We ran PET-MAD-S 1.6+D3(BJ) (machine-learned potential) on NaIF2 (P63/mmc) and found that its average volume per atom is 19.9 A^3/atom.
We ran PBEsol on TiAl2MgO6 (R-3) and found that its average volume per atom is 10.3 A^3/atom.
We ran SevenNet-l3i5 (machine-learned potential) on pyrite-type ZnO2 (-1.5% biaxial strain in the (001) plane) and found that its average volume per atom is 10.0 A^3/atom.
When Ni2LaBaAs2 (P-3m1) is calculated with HSE06, the average volume per atom is 22.1 A^3/atom.
We ran r2SCAN on Pt2Ir2Sr4CN3 (Fmmm) and found that its average volume per atom is 18.9 A^3/atom.
When Pt5NiCr2 (I4/mmm) is calculated with r2SCAN, the average volume per atom is 14.3 A^3/atom.
We ran PBEsol on CuNi2MnN (P4/mmm) (remark: not the ground state) and found that its average volume per atom is 10.4 A^3/atom.
When GaLi2BSe4 (I-4) is calculated with r2SCAN, the average volume per atom is 20.6 A^3/atom.
We ran HSE06+D3(BJ) on CdNbI4 (C2/m) and found that its average volume per atom is 31.1 A^3/atom.
When BaCaBi2O4I2 (Amm2) (+3% biaxial strain in the (001) plane) is calculated with SevenNet-0 (machine-learned potential), the average volume per atom is 25.3 A^3/atom.
We ran r2SCAN on CrMo2W (F-43m) (-0.75% biaxial strain in the (001) plane) and found that its average volume per atom is 14.5 A^3/atom.
When PtY2Te (R3m) is calculated with HSE12, the average volume per atom is 27.3 A^3/atom.
When V2Ru3Zn (P4/mmm) is calculated with r2SCAN, the average volume per atom is 13.4 A^3/atom.
When SnNbS2Se2 (P-1) is calculated with rVV10, the average volume per atom is 24.1 A^3/atom.
When Pb3SrS4 (R-3m) (-1% uniaxial strain along [1-100]) is calculated with HSE06, the average volume per atom is 26.8 A^3/atom.
When TiMgN2 (R-3m) is calculated with MS-PBEl, the average volume per atom is 9.9 A^3/atom.
We ran PET-OMat-S (machine-learned potential) on Zn3Ag3Au3Zr2Hf (Imm2) and found that its average volume per atom is 17.9 A^3/atom.
When ZnHg2Cd2S5 (Cm) is calculated with PET-MAD-S 1.6 (machine-learned potential), the average volume per atom is 24.4 A^3/atom.
When C15 NbCr2 (Fd-3m) (-1.6% uniaxial strain along [001]) is calculated with LAK, the average volume per atom is 14.2 A^3/atom. Measurements on unstrained NbCr2 (Fd-3m) find a volume of 14.13 Å³/atom (diffraction).
When AlCuNb2 (I4/mmm) is calculated with BLYP, the average volume per atom is 16.6 A^3/atom.
We ran LDA on Hg4SiGe3Te4 (P3m1) and found that its average volume per atom is 24.7 A^3/atom.
When AgCsO2 (C2/c) is calculated with PBEsol, the average volume per atom is 24.0 A^3/atom.
We ran GFN1-xTB (tight binding) on Si3Ge7 (R3m) and found that its average volume per atom is 23.6 A^3/atom.
When AlMg2Y3 (P4/mmm) is calculated with PBEsol, the average volume per atom is 25.2 A^3/atom.